{"compound": "Fe2Pt", "space_group": "P-3m1", "system": "pressure: 5 GPa", "method": "r²SCAN", "volume [Å³/atom]": 13}
{"compound": "C6H2Cl4", "space_group": "P21/c", "method": "PET-MAD-S 1.6+D3(BJ) (machine-learned potential)", "remark": "doubtful: it relaxed to a cell whose proportions differ from the given one's by over 8%", "volume [Å³/atom]": 16, "expt.": "volume = 15.79 Å³/atom (200 K, diffraction)"}
{"compound": "Sc5Sb4S", "space_group": "Immm", "method": "PET-MAD-S 1.6 (machine-learned potential)", "volume [Å³/atom]": 24}
{"compound": "Ta7Ni", "space_group": "I4/mmm", "method": "MACE-MPA-0 (machine-learned potential)", "volume [Å³/atom]": 17}
{"compound": "AgCdInSe3", "space_group": "P1", "system": "Cm order with 71% unlike pairs", "method": "r²SCAN", "volume [Å³/atom]": 28}
{"compound": "Mn7Ga2O6", "space_group": "C2/m", "method": "r²SCAN", "volume [Å³/atom]": 12}
{"compound": "Rb2AlF6", "space_group": "P-3m1", "system": "at 15 GPa", "method": "BEEF-vdW", "volume [Å³/atom]": 13}
{"compound": "WPO4F", "space_group": "C2/c", "system": "-1% biaxial strain parallel to (001)", "method": "r²SCAN", "volume [Å³/atom]": 13}
{"compound": "SnZnTe2", "space_group": "P3m1", "method": "r2SCAN+D3(BJ)", "volume [Å³/atom]": 33}
{"compound": "AgInGa5", "space_group": "P4/mmm", "method": "PET-MAD-S 1.6 (machine-learned potential)", "volume [Å³/atom]": 20}
{"compound": "CaCu2O3", "space_group": "Cmmm", "method": "PBEsol", "volume [Å³/atom]": 12}
{"compound": "ordered GaSe0.25S0.75", "space_group": "P1", "method": "HSE06+D3", "volume [Å³/atom]": 23}
{"compound": "CoNiP", "space_group": "P4/nmm", "system": "-1.5% biaxial strain in the (100) plane", "method": "OFR2", "volume [Å³/atom]": 10}
{"compound": "Ta2Sn3Te10", "space_group": "P-3m1", "method": "r2SCAN+D3(BJ)", "volume [Å³/atom]": 30}
{"compound": "Cd5Hg2STe6", "space_group": "Cm", "system": "+1.2% biaxial strain parallel to (001)", "method": "Stillinger-Weber (force field)", "volume [Å³/atom]": 33}
{"compound": "Rh3Co", "space_group": "Pm-3m", "system": "+1.5% uniaxial strain along [110]", "method": "r²SCAN", "remark": "doubtful", "volume [Å³/atom]": 13}
{"compound": "cubic SnTe", "method": "r²SCAN", "volume [Å³/atom]": 32, "expt.": "volume = 31.55 Å³/atom (diffraction)"}
{"compound": "ordered InAs0.4Sb0.6", "space_group": "R3m", "method": "PET-MAD-S 1.6 (machine-learned potential)", "volume [Å³/atom]": 32}
{"compound": "CaCu2O2", "space_group": "I41/amd", "method": "PBEsol", "volume [Å³/atom]": 13}
{"compound": "ordered Sn0.0625Ge0.875Si0.0625", "space_group": "P3m1", "method": "GFN1-xTB (tight binding)", "volume [Å³/atom]": 25}
{"compound": "SnTiSe4", "space_group": "P-42c", "system": "pressure: 1.5 GPa", "method": "PBEsol", "volume [Å³/atom]": 26}
{"compound": "LaPdIn4Ga2", "space_group": "P4/mmm", "method": "PBEsol", "volume [Å³/atom]": 22}
{"compound": "MoMnIrGe", "space_group": "F-43m", "system": "[001] axis strained uniaxially by -1%", "method": "PBEsol", "remark": "doubtful", "volume [Å³/atom]": 14}
{"compound": "A15 V3Al", "system": "+1% biaxial strain parallel to (001)", "method": "SevenNet-l3i5 (machine-learned potential)", "volume [Å³/atom]": 14}